At the rev-vdW-DF2 level, MoSTe (R3m) (-0.8% biaxial strain in the (0001) plane) (remark: without LO-TO splitting) shows a highest Γ-point phonon frequency of 406 cm-1.
According to GGA-PBEsol, an isolated sheet of VS2 (+1.6% in-plane biaxial strain) (remark: doubtful: a missing or small moment may come from starting with too little spin, or none) has an E_vac − EF of 5.53 eV.
At the HSE06@PBE level, Cs2AgInCl6 double perovskite shows a calculated Eg (direct) of 2.256 eV.
According to GGA-PBE, ordered Hf0.4Ti0.6N (R-3m) (+2% equibiaxial strain in (0001), other strain components zero) has an avg. NN distance rNN of 2.207 Å, a d_min(Ti–first shell) of 2.180 Å and a maximum distance from Ti to its first-shell neighbors of 2.210 Å.
According to DFT-LDA, SiP2O7 (P63/m) (+3% biaxial strain in the (0001) plane) has an atomic volume of 11.7 Å³ per atom. In the lab, unstrained SiP2O7 (P21/c) shows a volume of 11.01 Å³/atom (diffraction).
According to GGA-PBE, Fe3Co2Pt (P-3m1) (constrained to the Fe3Co2Ni lattice) has a net magnetization of 2.01 μB/atom.
According to rigid-ion Morse (force field), ordered Ge0.5Si0.5O2 (P21/c) (+2% [001] uniaxial strain, lateral dimensions fixed) has a strain energy per atom of 4.978 meV/atom and an axial stress under uniaxial loading (tensile positive) of 8.781 GPa.
At the GGA-PBE level, ordered SrHf0.5Ti0.5O3 (P4/mmm) (at 8 gigapascals) (remark: doubtful) shows a hole effective mass mh* harmonically averaged over directions of 1.182 mₑ.
At the GGA-PBEsol level, austenitic Ni2MnGa (uniaxially strained by +0.75% along [111]) shows a density of electronic states g(E) within roughly 0.2 eV on either side of the Fermi level of 0.674 states/eV per atom, a mean Fermi speed of 4.254 10⁵ m/s, a spin polarization near the Fermi level of -32.34 %, a maximum atom-resolved spin moment of 3.305 Bohr magnetons, a strain energy per atom of 0.588 meV/atom and an axial stress under uniaxial loading (tensile positive) of 2.194 GPa. In experiments on unstrained Ni2MnGa (Fm-3m), the ordered moment is 3.05 μB (for Mn, 220 K, powder neutron diffraction).
According to DFT-LDA, Ge2SiC3 (P3m1) has a density of electronic states g(E) within roughly 0.2 eV on either side of the Fermi level of 0.199 states/eV per atom.
According to r2SCAN meta-GGA, tetragonal TlSe has a C33 of 70.57 GPa, a C44 of 10.85 GPa, a Hill-averaged Poisson ratio of 0.291, a polycrystalline longitudinal sound velocity of 2.346 km/s, a S-wave velocity of the polycrystalline material of 1.273 km/s and a θD from the mean sound velocity of 137.4 K. When TlSe (I4/mcm) is measured, the Debye temperature is 180 K (tetragonal).
At the PET-OMAD-S (machine-learned potential) level, SnSi7C8 (Pm) (-0.75% biaxial strain in the (001) plane) shows an atomic volume of 10.8 Å³ per atom.
According to SevenNet-0 (machine-learned potential), VCo2Ge (Fm-3m) has a wavenumber of the lowest-lying optical phonon at the Brillouin zone centre (negative if imaginary) of -90.65 cm-1.
According to GGA-PBEsol, ordered Ga0.875Al0.125Sb (Pmm2) (-1.6% biaxial strain parallel to (001)) has an a-axis lattice constant of 4.265 Å, a lattice constant b of 8.531 Å, a unit cell dimension c of 12.38 Å, a theoretical density of 5.492 g cm⁻³, an avg. NN distance rNN of 2.632 Å and a d_min(Sb–first shell) of 2.629 Å.
At the WC level, WP (P63mc) (remark: doubtful: it includes the strain energy of another functional's geometry) shows a total energy with respect to the WC structure type of 550.4 meV/atom.
According to MACE-MPA-0 (machine-learned potential), CeRhCd2In3 (P-4m2) has an atomic volume of 24.2 Å³ per atom.
At the GLLB-SC level, Cs2LiGaH4F2 (C2/m) shows a hole effective mass mh* harmonically averaged over directions of 1.367 mₑ.
According to GGA-PBEsol, monoclinic NaOH (P21/m) (+0.75% biaxial strain in the (010) plane) has a maximum distance from H to its first-shell neighbors of 0.978 Å and an out-of-plane strain normal to (010) of -0.219 %.
At the GGA-PBE level, Ba2SrTi3O9 (Pmm2) (-3.6% uniaxial strain along [001]) shows a strain energy per atom of 4.319 meV/atom and an axial stress under uniaxial loading (tensile positive) of -3.106 GPa.
According to mBJ, Ni2GeO4 (Fd-3m) (+1.5% equibiaxial strain in (001), other strain components zero) has a hole effective mass mh* harmonically averaged over directions of 1.874 mₑ and a maximum atom-resolved spin moment of 1.787 Bohr magnetons. Experimentally, unstrained Ni2GeO4 (cubic, Fd-3m) has an ordered moment of 2.2 μB (for Ni, 4.2 K).
At the GLLB-SC level, a sheet of HfZrS4 shows a hole effective mass mh* harmonically averaged over directions of 0.301 mₑ.
At the r2SCAN meta-GGA level, LaCrGe3 (P63/mmc) (NM calculation) (remark: doubtful: it includes the strain energy of another functional's geometry) shows an E − E(FM start) of 540.7 meV per Cr atom.
According to GGA-PBEsol, Ti2Ta2Ru5Ni (P4mm) (-3.6% [100] uniaxial strain, lateral dimensions fixed) has an avg. NN distance rNN of 2.586 Å, a d_min(Ni–first shell) of 2.509 Å and a maximum distance from Ni to its first-shell neighbors of 3.105 Å.
According to r²SCAN+rVV10, Na2CoSnO4 (C2/m) (+2% equibiaxial strain in (001), other strain components zero) (remark: doubtful) has a hole effective mass mh* harmonically averaged over directions of 7.412 mₑ.
At the HSE06 hybrid DFT level, ordered Zn0.5Cd0.5PbO2 (P4mm) shows a calculated bandgap of 2.15 eV.
At the GGA-PBEsol level, La3In4Ge (I4/mcm) (+0.75% biaxial strain parallel to (110)) shows an atomic volume of 27.5 Å³ per atom.
At the DFT-LDA level, CoPtCu4 (R-3m) shows a density of electronic states g(E) within roughly 0.2 eV on either side of the Fermi level of 1.194 states/eV per atom, a spin polarization near the Fermi level of -60.85 % and a maximum atom-resolved spin moment of 1.353 Bohr magnetons.
At the GGA-PBEsol level, SrCoAsO2 (P4/mmm) shows an atomic volume of 14.6 Å³ per atom.
At the r2SCAN meta-GGA level, TiSi3O8 (P3m1) shows a calculated bandgap of 4.61 eV.
At the GGA-PBEsol level, ordered W0.5Mo0.5N (P-3m1) (remark: doubtful: the cells may differ in a second way, such as a distortion that only some of them made, so their differences needn't come from the stated change) shows a theoretical density of 12.96 g cm⁻³ and an avg. NN distance rNN of 2.163 Å.
At the rev-vdW-DF2 level, ordered SnS0.75Se1.25 (Cm) (-4.5% biaxial strain parallel to (010)) shows an a-axis lattice constant of 23.81 Å, a lattice constant b of 3.903 Å, a unit cell dimension c of 6.279 Å, a theoretical density of 5.696 g cm⁻³, an avg. NN distance rNN of 2.606 Å and a d_min(S–first shell) of 2.548 Å.
According to SevenNet-0+D3(BJ) (machine-learned potential), alpha-GaPO4 (P3121) (-0.75% biaxial strain parallel to (0001)) has a strain energy per atom of 0.326 meV/atom and an average in-plane stress (σxx + σyy)/2 (tensile > 0) of -0.544 GPa.